ytterbium [Fm3̄m]
functional: PBEsol+SOC
electronic density of states near the Fermi level (within about 0.2 eV): 3.573 states/eV per atom
average vF: 0.862 10⁵ m/s

15R-ZnS [R3m]
functional: DFT-PBEsol
volume: 19.2 Å^3/atom
observed: volume = 19.85 Å³/atom (15-layer polytype, diffraction)